Calculated properties

1. PdSn (space group P6/mmm): r2SCAN calculated VBM–CBM gap 0.00 eV [experiment: PdSn (B31, Pnma): band gap 0 eV (a metal, no gap)]
2. Lu₄Si₃GeO₁₄ (space group R3̄m): HSE06 calculated density 8.110 g/cm^3, average nearest-neighbour interatomic distance 1.886 angstrom, lattice parameter along the a axis 6.784 angstrom, unit-cell edge length c 16.66 angstrom, first-shell ⟨d⟩ at the Lu site 2.306 angstrom
3. MgCdC₂N₄ (space group R3̄m), lattice fixed to that of MgZnC₂N₄: PBEsol average electron effective mass 0.92 m_0
4. USbAsO₆, 2D sheet: vdW-DF-cx (remark: doubtful) IP 6.34 eV
5. Cs2MoI3Br3 (space group P-3m1): r²SCAN+rVV10 total magnetic moment per atom 0.22 μ_B/atom
6. wolframite InTaO4 (space group P2/c), +1% biaxial strain in the (010) plane: PBEsol average electron effective mass 1.02 m_0
7. MgCu₂Cl₆ (space group C2/m): HSE06 total magnetic moment per atom 0.22 μ_B/atom
8. orpiment (As2S3) (space group P21/c), -2.4% uniaxial strain along [001]: r²SCAN+D3(BJ) lattice parameter along the a axis 4.339 angstrom, length of lattice vector b 9.675 angstrom, unit-cell edge length c 11.88 angstrom, calculated density 3.478 g/cm^3, average nearest-neighbour interatomic distance 2.260 angstrom, shortest S–neighbor distance in the first coordination shell 2.250 angstrom [experiment: As2S3 (monoclinic alpha (orpiment), P21/c): a = 4.263, b = 9.606, c = 12.184 Å (300 K, P21/c setting, synchrotron powder XRD, on the paper's own axes); unstrained As2S3 (orpiment, P21/c): density 3.4 g/cm³]
9. Ni4AuAgIn6 (space group P2/m): PBEsol mean density of states in a window of roughly ±0.4 eV centred on EF 0.462 states/eV per atom
10. γ-magnesium hydride: PBEsol average volume per atom 9.8 Å³ per atom [experiment: MgH2 (P42/mnm): volume 10.27 Å³/atom (diffraction)]
11. SnIn₂Se₂Te₂ (space group I4̄m2): r2SCAN ΔEf -0.34 eV per atom
12. ferroelectric orthorhombic zirconium dioxide: PBEsol lattice parameter along the a axis 5.258 angstrom, length of lattice vector b 5.054 angstrom, unit-cell edge length c 5.073 angstrom, calculated density 6.070 g/cm^3, average nearest-neighbour interatomic distance 2.068 angstrom [experiment: a = 5.26, b = 5.068, c = 5.077 Å (diffraction, on the paper's own axes); ZrO2 (monoclinic, P21/c): density 5.7 g/cm³ (given as specific gravity)]
13. Ga₂Al₂P₃Sb (space group R3m): r2SCAN calculated lowest direct band-gap energy E_dir 0.390 eV
14. KRb₅Cu₂Br₄ (space group C2/m), lattice fixed to that of KRb₅Au₂Br₄: HSE06 ΘD (elastic) 132.5 K
15. CrAl₁₂ (space group Im3̄): SevenNet-l3i5 (machine-learned potential) average volume per atom 16.2 Å³ per atom
16. Ru₄Ag₂CuNi₅ (space group Cm), Cm ordering, 33% unlike pairs: PET-OMat-S (machine-learned potential) energy difference ΔE with respect to the Cm arrangement having 44% dissimilar-atom pairs 2.262 meV/atom
17. Mg₆Te₅Se (space group C2/m), -2.4% [010] uniaxial strain: HSE06 average electron effective mass 0.23 m_0
18. InAu3O6 (space group P-1): PBEsol (remark: doubtful: it relaxed to a cell whose proportions differ from the given one's by over 8%) static k value 12.7
19. RbTaP₂O₈ (space group C2/m), +1.5% strain along [001], no Poisson relaxation: r2SCAN elastic strain energy 0.067 meV/atom, uniaxial tensile stress (negative in compression) 0.518 GPa
20. Cs₂TaOBr₅ (space group I4mm): ωB97X calculated VBM–CBM gap 8.01 eV
21. NbW₃Ni₄Ge₄ (space group Pm), (001)-plane biaxial strain: +0.75%: r2SCAN lattice parameter along the a axis 6.293 angstrom, length of lattice vector b 3.655 angstrom, unit-cell edge length c 7.139 angstrom, calculated density 11.83 g/cm^3, average nearest-neighbour interatomic distance 2.423 angstrom, shortest Ni–neighbor distance in the first coordination shell 2.298 angstrom
22. TiPtNi₂Si₄ (space group Pm): PBEsol average volume per atom 13.5 Å³ per atom
23. AlB2-type chromium diboride (space group P6/mmm): MS-PBEl average volume per atom 7.9 Å³ per atom [experiment: volume 7.82 Å³/atom (diffraction)]
24. Y2GaInN4 (space group Cmmm): r2SCAN average volume per atom 13.5 Å³ per atom
25. Hf₂Ir₂CoNiAl₂ (space group P4̄m2), +1% [100] uniaxial strain: PBEsol total magnetic moment per atom 0.13 μ_B/atom
26. thiourea phase I (CH₄N₂S), at 1 GPa: HSE06+D3 calculated lowest direct band-gap energy E_dir 4.485 eV
27. Ti₂Ir₂Co₂ZnGa (space group P4̄m2): vdW-DF-C09 calculated VBM–CBM gap 0.00 eV
28. Ti₂Pd₃NiGe₃ (space group Amm2), (001)-plane biaxial strain: -1.5%: SevenNet-l3i5 (machine-learned potential) elastic strain energy 4.055 meV/atom, ⟨σ∥⟩ (tension positive) -2.745 GPa
29. Ga₃Al₅N₇Sb (space group P3m1): HSE06 mean density of states in a window of roughly ±0.4 eV centred on EF 0.058 states/eV per atom
30. vacancy-ordered double perovskite Rb₂SeBr₆ (space group Fm3̄m), at 8 GPa: r2SCAN average electron effective mass 0.24 m_0
31. Sr₂Ca₂Sb₂Se (space group I4/mmm): HSE06 calculated VBM–CBM gap 1.32 eV
32. Sb₃Ga₃N₅As (space group P3m1), (0001) biaxial strain, ε∥ = +1%, ε⊥ = 0: r²SCAN+D3(BJ) calculated VBM–CBM gap 0.00 eV